r2SCAN meta-GGA predicts that AlSbO4 (space group I-4, no. 82) has a D_calc of 3.08 g/cm³, an E_hull (compound itself excluded from the hull) of 282 meV per atom and a cohesive energy Ec of 4.95 eV/atom.
r2SCAN meta-GGA gives V8MoTc2(010) surface (space group C2/m, no. 12) a workfunction of 4.72 eV.
PBEsol+DMFT at 600 K with a fixed double counting gives Co21Ga2B6 (space group Fm-3m) a proportion of states on the magnetic ions at the poorer edge of the DMFT band gap, defined as 0 if the gap is absent or set by a broad band of 0.00 % and a mean long-time local moment on cobalt in dynamical mean-field theory of 0.42 Bohr magnetons.
PBEsol+DMFT at 600 K with a fixed double counting, paramagnetic predicts that TaMn (space group Pm-3m, no. 221) has an Eg (DMFT, paramagnetic) of 0.0 eV, a DMFT mass enhancement of 1.17, a linear specific-heat coefficient γ (DMFT, per f.u.) of 1.3 mJ/(mol K²), a largest equal-time local moment along one axis in DMFT of 1.75 Bohr magnetons and a DMFT long-time local moment along one axis in the paramagnetic state, maximum over sites of 0.06 Bohr magnetons.
Measurements on Mo4O11 (Pna21) find a volume of 15.03 Å³/atom (diffraction). r2SCAN+U gives Mo4O11 (space group Pmc21) a volume of 15.5 Å3/atom.
r2SCAN meta-GGA gives SrTi3O7(101) surface (space group P21/m, no. 11) an ionisation energy of 6.93 eV.
the RPA on a second structure type (on r2SCAN's orbitals) predicts that LiCuTe (space group F-43m, no. 216) has a random phase approximation (RPA) energy difference, ZrBeSi prototype minus this structure of 89 meV per atom and an absolute energy difference with respect to the ZrBeSi-type polymorph in the random-phase approximation of 89 meV per atom.
r2SCAN meta-GGA predicts that ordered BeTe0.5Se0.5(110) surface (space group I-42d, no. 122) has a specific surface energy of 0.47 J/m^2.
HSE06 hybrid DFT predicts that YNb2O5N (space group P21/c, no. 14) has a calculated E_gap of 3.51 eV.
the RPA on the volume (on r2SCAN's orbitals) predicts that MoNi9Ga2 (space group P4/mmm, no. 123) has a RPA atomic volume of 11.55 Å3/atom.
r2SCAN+rVV10 gives BaLa4Cu4FeO13 (space group P4/m, no. 83) a volume of 12.4 Å3/atom.
diffusion Monte Carlo on cohesion (with LDA's fixed nodes) gives BaY2Si2O7F2 (space group P-1, no. 2) a DMC cohesive energy of 6.62 eV/atom.
r2SCAN+U predicts that Bi3FeO7 (space group P21, no. 4) has a calculated E_gap of 0.80 eV.
r2SCAN meta-GGA gives CrTa2S6 (space group C2/m, no. 12) a rigidity modulus of 19 GPa and a modulus of elasticity in tension of 47 GPa.
HSE06 hybrid DFT predicts that Hf2ZrN4 (space group Cmcm, no. 63) has a calculated Eg (direct) of 1.00 eV.
r2SCAN+U gives Li2Ni3F8 (space group P4332, no. 212) a rigidity modulus of 24 GPa and a modulus of elasticity in tension of 62 GPa.
r2SCAN meta-GGA gives the (10-11) surface of LaCo4B (space group P6/mmm) a workfunction of 3.29 eV.
a learned potential, Reuss's bound at 300 K, on a structure that the potential relaxed and DFT didn't gives MgCN2 (space group R-3m, no. 166) a Reuss-averaged bulk modulus BR at 300 K (ML potential) of 91.7 GPa.
G0W0 with the Bethe-Salpeter equation (from r2SCAN) predicts that BaSr2MgSi2O8 (space group P-3m1) (remark: estimated for the indirect exciton, with the direct one at 7.43 eV) has a calculated optical bandgap at the G0W0/BSE level of 7.24 eV.
r2SCAN meta-GGA gives Na2SrSiS4 (space group I-42m) a total magnetic moment per atom of 0.00 Bohr magnetons per atom.
r2SCAN meta-GGA predicts that Hf3MoZn2 (space group Cmmm, no. 65) has a volume of 18.0 Å3/atom.
r2SCAN meta-GGA predicts that LiAlGeS4 (space group I-4, no. 82) has a volume of 21.9 Å3/atom.
r2SCAN meta-GGA gives orthorhombic Mn2B(133) surface a specific surface energy of 2.54 J/m^2.
r2SCAN+rVV10 predicts that PbFCl-type CaHBr has a calculated E_gap of 4.42 eV.